## Bi10LaPbOSe8 (space group #8)
r²SCAN+rVV10 results
energy of formation: -0.6 eV per atom

## Hg8Mg2SeS9 (space group #5)
r²SCAN+rVV10 results
binding energy of a hydrogen-like donor: 16.4 meV
orbital radius of a hydrogen-like donor: 20.2 Å
static permittivity that screens a point charge: 22.2

## Ir8PdBa7F48 (space group #1)
r2SCAN results
volume: 14 Å³ per atom

## VInTe2O8 (space group #14)
r²SCAN+rVV10 results
volume: 14 Å³ per atom
experiment: volume 14.09 Å³/atom (200 K, diffraction)

## PdScTb (space group #141), H_i
r2SCAN results
remark: 4f moments left out
binding energy of one added H atom: 0.83 eV
volume that one added H atom takes up: 0.6 Å³
change of the cell's net moment with one H atom added: 0.00 μB

## Al3RuCo2 (space group #164)
r2SCAN results
energy of formation: -0.6 eV per atom

## Ru2GaP (space group P21)
r²SCAN+rVV10 results
energy of formation: -0.5 eV per atom

## Ta7Na3N12 (space group #12)
r2SCAN results
net moment: 0.0 μB per atom

## bismuth oxide (Bi2O3) (space group #81)
r²SCAN+D4 results
density: 9.02 g/cm³
energy above competing phases: 89 meV/atom
experiment: Bi2O3 (bismite, P21/c): density 9 g/cm³

## Co5Ta (space group #59), (130) facet
r2SCAN results
work function: 4.9 eV

## BiHf6Mg29N4 (space group #156), no spin
r2SCAN results
energy of formation: -0.4 eV per atom

## TlSe-type thallium indium disulfide
HSE06 with spin-orbit coupling where it matters, at 300 K results
density-of-states mass of the holes in HSE06: 0.79 mₑ

## TlRu11O47I (space group #1)
HSE06 results
calculated band gap: 1.2 eV

## W2NiO7 (space group #13), (010) facet
r²SCAN+U+rVV10 results
semilocal ionisation energy: 9.47 eV
semilocal electron affinity: 6.59 eV

## IrAlO3 (space group #194), (0001) facet
r2SCAN results
ionization potential: 5.4 eV

## Rh2Ru2SrBaAs4 (space group #115)
r2SCAN results
shear modulus: 41 GPa
Young's modulus: 106 GPa